DFT results

3R-niobium(IV) sulfide was studied in r²SCAN, from the Fermi surface, where its average plasma frequency ω_p equals 2.87 eV.

Within MS2, triclinic AgAl2BiO12Ti2Y2 in P1, triclinic is found to have a magnetic moment of 0.00 μB per atom.

Within r²SCAN+U, NiSeO4 in Cmcm is found to have a V/N of 11.7 Å³/atom. When NiSeO4 (Cmcm) is measured, the volume is 11.58 Å³/atom (diffraction).

Within r2SCAN, tetragonal AsInS4 in I-4, tetragonal is found to have a magnetic moment of 0.00 μB per atom.

Within r²SCAN+D4, rhombohedral AsIrS in R3m, rhombohedral is found to have an enthalpy of formation of -0.40 eV/atom.

Sr2LaTi3O9 in P-3c1 (double counting: following, bands: r2scan, kelvin: 600, wavelength: 5000) was studied in r²SCAN+DMFT at 600 K with no U on the anions, where its energy gap of the paramagnetic phase in the DMFT optical-response calculation equals 0.0 eV, its R(5000 nm) from DMFT equals 92 %, its optical absorption coefficient α at λ = 5000 nm (DMFT) equals 23.6 per μm, its conductivity spectral weight from 0 to 0.5 eV in DMFT, normalised to its band-theory value equals 82 %, its DMFT solar absorptance of a flat surface equals 80 % and its visible light transmittance of a 10 nm metal film (DMFT) equals 94 %.

monoclinic SrOs3RhB4 (strontium osmium rhodium boride) in Pc, monoclinic (gap: HSE06, wavelength: 365, period: 100, width: 30, height: 150) was studied in Meep, on r²SCAN, where its WGP extinction ratio at 365 nm equals 37.3 dB and its WGP transmission T (λ = 365 nm) equals 63 %.

FeBeGe in I4mm (temperature: 300) was studied in r2SCAN, where its highest principal lattice thermal conductivity (LTC) at room temperature from an r2SCAN phonon BTE calculation equals 18.21 W/mK, its κ_L (avg., isotopically pure, 300 K, r2SCAN-BTE) equals 18.41 W/mK, its four-phonon scattering fraction for heat-carrying modes at room temperature from the Boltzmann transport equation with r2SCAN equals 3.9 %, its κ-weighted median phonon MFP (r2SCAN, BTE, 300 K) equals 48.1 nm, its BTE-calculated LTC along the a axis at room temperature using r2SCAN equals 18.21 W/mK and its b-axis lattice thermal conductivity at room temperature from the Boltzmann transport equation with r2SCAN equals 18.21 W/mK.

Within r²SCAN+U, of the electrons alone, at long wavelengths, chromatite (calcium chromate(VI)) is found to have a birefringence δ of 0.104 and a refractive index of 1.848.

Within r²SCAN's bands fitted to HSE06's (with spin-orbit coupling), wulfenite (lead molybdenum oxide) in I41/a, tetragonal (temperature: 900, bands: hse06, carriers: electrons, doping: 19) is found to have an E_g of the adopted band structure in HSE06 with spin-orbit interaction of 3.58 eV.

Within r2SCAN, hexagonal AsS4Zr6 in P-62m, hexagonal is found to have a magnetic moment of 0.00 μB per atom.

Within r2SCAN, Ga2Al4O9 in P63cm is found to have a shear modulus of 90 GPa and a modulus of elasticity of 233 GPa.

orthorhombic BeSnP2 (beryllium tin phosphide) in Pna21, orthorhombic was studied in HSE06 with spin-orbit coupling where it matters, over all directions, where its electron effective mass equals 0.45 m_e.

Within r2SCAN, the (130) surface of orthorhombic GeLi3MgP3 in C2221, orthorhombic is found to have a surface energy per unit area of 0.53 J m-2.

Within r²SCAN+U, rhombohedral Cu4Ti3O8 (copper titanium oxide) in R-3m, rhombohedral (remark: without LO-TO splitting) is found to have a highest phonon wavenumber at q = 0 (without LO–TO splitting) of 745 cm-1.

hexagonal Y-Ga compound YGa2 in P6/mmm, hexagonal (spin-orbit: if heavy) was studied in phonons alone in r²SCAN, at 300 K, where its intrinsic (phonon-limited) resistivity ρ_e-ph at room temperature (r²SCAN plus SOC correction, if any) equals 27.73 μΩ cm and its conduction-electron mean free path at room temperature calculated with r2SCAN plus any correction for spin-orbit interaction equals 6.1 nm.

trigonal Ni3Ga5Ge (nickel gallium germanide) in P3m1, trigonal was studied in r2SCAN, where its enthalpy of formation equals -0.31 eV/atom.

rhombohedral MgVN2 (magnesium vanadium nitride) in R-3m, rhombohedral was studied in PBEsol, where its volumetric mass density equals 4.76 g/cm3, its signed distance to the hull of all other phases (positive above) equals 27 meV per atom and its DOS at E_F equals 0.57 per eV per atom.

orthorhombic O3SbV in Pnma, orthorhombic was studied in r²SCAN+U, where its calculated E_g (direct) equals 0.52 eV.

Within HSE06, cubic CaLu2O4 (calcium lutetium oxide) in Fd-3m, cubic (temperature: 300) is found to have a lattice part of the thermal conductivity parallel to c at room temperature (Boltzmann transport theory, HSE06 hybrid DFT) of 14.85 W/mK.

Within r2SCAN, cubic Ca-Pd-Al compound Ca2Pd6Al in Fm-3m, cubic is found to have a bulk modulus of 106 GPa.

Within r2SCAN, monoclinic AgB4Ba4Li2NaS12 in P21, monoclinic is found to have a volumetric mass density of 3.23 g/cm3, a signed distance to the hull of all other phases (positive above) of 32 meV per atom and an E_coh per atom of 4.51 eV/atom.

Within r²SCAN+rVV10, the (001) surface of HgZnAs4 in P41 is found to have a surface energy per unit area of 0.48 J m-2.

Within r2SCAN, the (100) surface of CsCuGeSe3 in P2221 is found to have an ionization potential of 4.20 eV.